| Crystal | Space group | System | Theory | Remark | Result | measured |
|---|---|---|---|---|---|---|
| Ag3Cl2Br | I4/mmm | - | GGA-PBEsol | - | static relative permittivity 14 | - |
| BaAu$_2$PbO$_4$ | C2/m | -0.75% biaxial strain in the (001) plane | MACE-MPA-0 (machine-learned potential) | - | V/N 20 Å³ per atom | - |
| ordered In$_{0.25}$Ga$_{0.75}$Te$_{0.125}$Se$_{0.875}$ | P3m1 | +1.8% shear strain between [1-100] and [0001] | LDA | - | hole effective mass m$_h$* harmonically averaged over directions 0.129 m_e; strain-induced change in total energy 0.213 meV per atom; τ$_{shear}$ 0.152 GPa | - |
| MoWO$_5$ | Amm2 | - | GGA-PBEsol | - | volumetric mass density 6.560 g/cm3; average nearest-neighbor distance ⟨d$_{NN}$⟩ 1.891 Å; lattice constant a 3.779 Å; cell length b 3.718 Å; length of lattice vector c 12.96 Å; average distance from the Mo site to its 6 nearest neighbors 1.965 Å | - |
| MnP-type NiSi | - | -1% biaxial strain in the (001) plane | r²SCAN | - | DOS near E$_F$ (about ±0.2 eV) 0.246 states/eV per atom; strain-induced change in total energy 2.787 meV per atom; average of the two in-plane principal stresses (tension taken as positive) -3.587 GPa | - |
| TiMo | C2/m | +2.25% uniaxial strain along [001] | optB88-vdW | - | DOS near E$_F$ (about ±0.2 eV) 1.312 states/eV per atom | - |
| FeBi2Se4 | - | sheet, +3% biaxial strain in its plane | MS2 | - | E$_{vac}$ − E$_F$ 5.2 eV | - |
| MgAl$_2$O$_4$ | Imma | - | rigid-ion Morse (force field) | - | V/N 9 Å³ per atom | MgAl2O4 (Fd-3m): volume 9.42 Å³/atom (diffraction) |
| Na$_4$BaS$_2$Br$_2$ | P4/mmm | - | GGA-PBEsol | doubtful | optical anisotropy Δn (n$_e$ − n$_o$) 0.096; lowest optical-branch frequency at the BZ center (negative for an imaginary mode) 12.33 cm⁻¹ | - |
| MnFeC$_2$O$_6$ | R$\bar{3}$ | +3% biaxial strain in the (0001) plane | GGA-PBE | - | V/N 11 Å³ per atom | - |
| BaLi$_2$Se$_2$ | I4/mmm | - | LDA | - | lowest optical-branch frequency at the BZ center (negative for an imaginary mode) 77.11 cm⁻¹ | - |
| IrBiS | Pmn2$_1$ | - | PET-MAD-S 1.6 (machine-learned potential) | - | V/N 21 Å³ per atom | - |
| In$_2$GaAs$_3$ | P3m1 | on the lattice of In2GaP3 | MACE-MPA-0 (machine-learned potential) | - | arithmetic mean of the Voigt and Reuss shear moduli 21.50 GPa; isotropic Young's modulus in the Voigt–Reuss–Hill (VRH) scheme 59.57 GPa; elastic stiffness constant C$_{11}$ 124.4 GPa; elastic stiffness constant C$_{12}$ 69.25 GPa; elastic stiffness constant C$_{13}$ 62.55 GPa; elastic stiffness constant C$_{33}$ 140.6 GPa | - |
| ordered Cd$_{0.5}$Zn$_{0.5}$Te | P$\bar{4}$m2 | - | GW (G0W0@PBE) | - | calculated energy gap 1.4 eV | - |
| ferroelectric LiNbO3 | R3c | - | HSE06@PBE | - | calculated energy gap 5.5 eV | optical gap 3.8 eV (optical absorption) |
| TaMo$_7$ | C2/m | - | EAM (force field) | - | V/N 16 Å³ per atom | - |
| TaNb$_3$CP$_3$ | R3m | - | GGA-PBE | - | formation energy per atom -0.6 eV atom⁻¹ | - |
| InNbO$_4$ | Cmmm | -1% biaxial strain in the (001) plane | GGA-PBEsol | - | hole effective mass m$_h$* harmonically averaged over directions 1.878 m_e; strain-induced change in total energy 2.719 meV per atom; average of the two in-plane principal stresses (tension taken as positive) -3.231 GPa | - |
| Pd3Ni3GeSi2 | P-6 | at 12 GPa | GGA-PBEsol | - | ΔV/V -5.094 % | - |
| WMoS2Se2 | - | sheet, +3.2% uniaxial strain along a shortest lattice vector | PBEsol+SOC | - | electron affinity χ 4.2 eV | - |
| TaNb$_2$C$_3$ | Amm2 | - | r²SCAN | - | formation energy per atom -0.3 eV atom⁻¹ | - |
| ordered Rb$_{0.5}$Na$_{0.5}$MgF$_3$ | P4/mmm | - | LDA | doubtful | hole effective mass m$_h$* harmonically averaged over directions 3.328 m_e | - |
| Ge2VSbTe5 | P3m1 | - | r²SCAN | - | total magnetic moment per atom 0.2 Bohr magnetons per atom | - |
| TeMoO$_6$ | P2$_1$/m | - | rev-vdW-DF2 | - | V/N 12 Å³ per atom | - |
| LiHgP | F$\bar{4}$3m | +1% biaxial strain in the (111) plane | LDA | - | V/N 18 Å³ per atom | - |
| Cd$_4$HgZnSe$_6$ | Cm | at 4 GPa | Stillinger-Weber (force field) | - | V/N 25 Å³ per atom | - |
| InY3Al2N6 | P3m1 | - | SevenNet-0 (machine-learned potential) | without LO-TO splitting | ω$_{max}$(Γ) 695 cm⁻¹ | - |
| ordered Ga$_{0.5}$Al$_{0.5}$As$_{0.5}$Sb$_{0.5}$ | Pmm2 | +2% uniaxial strain along [100] | GGA-PBE | - | strain-induced change in total energy 2.807 meV per atom; applied uniaxial stress (σ > 0 for tension) 1.710 GPa | - |
| InS | - | 2D sheet | CHGNet 0.3.0 (machine-learned potential) | without LO-TO splitting | ω$_{max}$(Γ) 198 cm⁻¹ | - |
| Li4NH | I41/a | - | r²SCAN | without LO-TO splitting | ω$_{max}$(Γ) 904 cm⁻¹ | highest zone-centre phonon 775 cm⁻¹ (powder, Raman spectroscopy) |
| Ag | Fm$\bar{3}$m | - | EAM (force field) | - | arithmetic mean of the Voigt and Reuss shear moduli 36.64 GPa; isotropic Young's modulus in the Voigt–Reuss–Hill (VRH) scheme 98.36 GPa; elastic stiffness constant C$_{11}$ 129.1 GPa; elastic stiffness constant C$_{12}$ 91.27 GPa; elastic stiffness constant C$_{44}$ 56.89 GPa; Hill-averaged Poisson ratio 0.342 | shear modulus 30.3 GPa (fcc), Young's modulus 80 GPa (fcc, 293 K), C11 122.2 GPa (single crystal), C12 89.4 GPa (single crystal), C44 46 GPa (cubic, single crystal, 298 K), Poisson's ratio 0.366 (300 K) |
| Y$_2$Sc$_2$GaN$_5$ | I4/mmm | - | PET-OMAD-S (machine-learned potential) | - | elastic stiffness constant C$_{44}$ 114.0 GPa; Hill-averaged Poisson ratio 0.216; polycrystalline P-wave velocity 7.835 km s⁻¹; polycrystalline transverse sound velocity 4.716 km s⁻¹; Debye characteristic temperature from elastic data 672.9 K | - |